Simulation summary

Ag1 As1 Ba1 in P-6m2, no. 187 | optB88-vdW | incompressibility: 52 GPa
InGa2SbAs2 in Cm | DFT (PBEsol) | incompressibility: 58 GPa
Ac4 Br4 S3 Se1 in I-42m, no. 121 | PET-OMat-S (machine-learned potential) | incompressibility: 44 GPa
strontium arsenide in P-3m1, no. 164 | DFT (PBEsol) | incompressibility: 36 GPa
Al1 In1 S6 Y2 in R3, no. 146 | MACE-MPA-0+D3(BJ) (machine-learned potential) | incompressibility: 75 GPa
C1 Ge1 Sn4 in Cm, no. 8 | PET-OMAD-S (machine-learned potential) | incompressibility: 61 GPa
MgPtSn in F-43m | DFT-LDA | incompressibility: 109 GPa
Te2 Ti1 Zr2 in Cmcm, no. 63 | rVV10 | incompressibility: 48 GPa
MoNi5 in Cmmm | DFT (PBEsol) | incompressibility: 244 GPa
F6 In1 Na1 Rb2 in I4/m, no. 87 | PET-MAD-S 1.6 (machine-learned potential) (remark: doubtful) | incompressibility: 44 GPa
As2 Cs1 K1 O4 in C2, no. 5 | DFT (PBEsol) | incompressibility: 23 GPa
As1 Au1 O4 in C2/c, no. 15 | DFT (PBEsol) (remark: doubtful: it relaxed to a cell whose proportions differ from the given one's by over 8%) | incompressibility: 26 GPa
La1 Mg3 Sc2 in P4/mmm, no. 123 | HSE06 hybrid DFT | incompressibility: 44 GPa
Zr2AgAl2 in P4/mbm | PET-OMat-S (machine-learned potential) | incompressibility: 100 GPa
Ba1 Mg1 Si3 in I-4m2, no. 119 | DFT (PBEsol) | incompressibility: 55 GPa
Cs1 In2 Na1 O2 in Cm, no. 8 | DFT (PBEsol) | incompressibility: 21 GPa
Ag1 Hf1 Mg1 Zn1 in F-43m, no. 216 | BEEF-vdW | incompressibility: 87 GPa
BaPdCuAl in R3m | PET-OMat-S (machine-learned potential) | incompressibility: 51 GPa
Br1 Fr1 I2 K2 in Cm, no. 8 | PET-MAD-S 1.6 (machine-learned potential) | incompressibility: 10 GPa
Ca2 In1 Zn2 in Immm, no. 71 | PET-MAD-S 1.6 (machine-learned potential) | incompressibility: 41 GPa
ScInN2 in R-3m | DFT (PBEsol) | incompressibility: 196 GPa
MoP in P63/mmc | DFT (PBEsol) | incompressibility: 236 GPa; vs experiment: MoP (WC-type hexagonal, P-6m2): bulk modulus 213 GPa (powder, 300 K, high-pressure synchrotron XRD)
Au1 Ga1 Ni2 in P4/mmm, no. 123 | HSE06 hybrid DFT | incompressibility: 177 GPa
Ge1 Mg4 Sb8 Sn3 in P1, no. 1 | PET-OMAD-S (machine-learned potential) | incompressibility: 39 GPa